Computed values

ZrNbP (P63mc) by DFT (r2SCAN) → enthalpy of formation -0.71 eV per atom
PaPbSb (P4/nmm) by DFT (PBEsol) → thermal pressure coefficient at 300 K (PBEsol) 2.75 MPa/K
Ba2Lu2S5 (Amm2) by hybrid DFT (HSE06) → calculated minimum direct band gap 1.68 eV
LiCrGe2O6 (C2/c) by DFT (r2SCAN) → enthalpy of formation -2.04 eV per atom
Li3ZnAlS4 (Pc) by r2SCANh → calculated VBM–CBM gap 4.89 eV
NiPdAl3 (P3m1) by DFT (r2SCAN) → magnetic moment per atom 0.00 μB per atom
KBPO4F (Cc) by r2SCAN0 → calculated minimum direct band gap 9.45 eV, density 2.67 g cm⁻³, decomposition energy ΔEd (compound minus competing phases) -39 meV atom⁻¹
Cs2Cd3Nb2S9 (P1) by DD-r2SCANH with spin-orbit coupling → DD-r2SCANH minimum direct gap minus fundamental gap 0.02 eV
Pt5C2O2Cl10 (Cm) by r2SCAN+D4 → density 5.18 g cm⁻³, decomposition energy ΔEd (compound minus competing phases) 99 meV atom⁻¹
Ti2CoCu (P3m1) by DFT (r2SCAN) → calculated VBM–CBM gap 0.00 eV
Mg4P2Te (R3m) by hybrid DFT (HSE06) → mean atomic volume 23.3 Å³ per atom
U2BeSi (Pmn21) by DFT (r2SCAN) → enthalpy of formation -0.17 eV per atom
Mn2Fe(CN)6 (P-31m) by DFT (r2SCAN) → mean atomic volume 13.3 Å³ per atom
GaRuO4 (I41md) by DFT (r2SCAN) → density 6.30 g cm⁻³, E_coh 4.88 eV per atom
Lu2ZnTiO6 (R3) by DFT (r2SCAN) → mean atomic volume 11.9 Å³ per atom
KNbO2 (R-3m) by hybrid DFT (HSE06) → calculated minimum direct band gap 2.37 eV
CaBeGe (P4/nmm) by DFT (r2SCAN) → magnetic moment per atom 0.00 μB per atom
Tl2PbO2 (Pna21) by hybrid DFT (HSE06) → calculated minimum direct band gap 1.56 eV
MgTiN2 (R-3m) by hybrid DFT (HSE06) → calculated VBM–CBM gap 1.31 eV
Li10Ca2O7 (P-3m1) by DFT (r2SCAN) → incompressibility 93 GPa
CrBrCl (Pmn21) by r2SCAN+rVV10 → decomposition energy ΔEd (compound minus competing phases) 14 meV atom⁻¹
FeNiSi4 (R-3m), no spin by DFT (PBE) → incompressibility 168 GPa
CuNbCl6 (R3) by r2SCAN+rVV10 → mean atomic volume 23.9 Å³ per atom
Cs2NaYI6 (Fm-3m) by HSE06+D3 → calculated VBM–CBM gap 4.13 eV; vs expt.: Cs2NaYI6 (P21/c): optical gap 3.65 eV (powder, diffuse reflectance)